Within DFT (PBEsol), NiIn3AuAg (space group I4/mmm) is found to have an average volume per atom of 18.5 Å³/atom.
Mn3FeB2C2 (space group Pm) was studied in r2SCAN meta-GGA, where its average volume per atom equals 8.6 Å³/atom.
Within r2SCAN meta-GGA, HfPtPd2 (space group Cmcm) is found to have an average volume per atom of 15.9 Å³/atom.
ordered Hf0.5Ti0.5O2 (space group I4_1md) was studied in SevenNet-l3i5 (machine-learned potential), where its average volume per atom equals 11.7 Å³/atom.
Within HSE06 hybrid DFT, ordered Ba0.2Ca0.8Te0.6Se0.4 (space group Cm) is found to have an average volume per atom of 32.0 Å³/atom.
ordered In0.5Ga0.5S (space group C2/m) was studied in BEEF-vdW, where its average volume per atom equals 26.3 Å³/atom.
In2AlPSbAs (space group Pm) was studied in DFT (PBEsol), where its average volume per atom equals 27.2 Å³/atom.
Within DFT (PBEsol), CeCuAl (space group P-62m) is found to have an average volume per atom of 19.0 Å³/atom.
Ba3Cu4Sb4 (space group C2/m) was studied in PET-MAD-S 1.6 (machine-learned potential), where its average volume per atom equals 26.8 Å³/atom.
Within PET-OMat-S (machine-learned potential), VMoSi (space group P-62m) is found to have an average volume per atom of 13.9 Å³/atom.
FeB (space group Pnma) was studied in DFT (PBEsol), where its average volume per atom equals 7.7 Å³/atom. Measurements on it find a volume of 8.23 Å³/atom (300 K, diffraction).
Ir4P5N3 (space group P1) was studied in HSE06 hybrid DFT, where its average volume per atom equals 12.7 Å³/atom.
orthorhombic silicon diarsenide was studied in HSE06+D3, where its average volume per atom equals 23.6 Å³/atom. Measurements on SiAs2 (Pa-3) find a volume of 18.21 Å³/atom (diffraction).
Within PET-MAD-S 1.6 (machine-learned potential), ordered PbSn2S2Te0.5Se0.5 (space group Cm) is found to have an average volume per atom of 29.4 Å³/atom.
Within r2SCAN meta-GGA, Pt4ZnAl3 (space group I4/mmm) is found to have an average volume per atom of 14.3 Å³/atom.
Within HSE06 hybrid DFT, PtNiCu2 (space group P4mm) (remark: doubtful) is found to have an average volume per atom of 12.8 Å³/atom.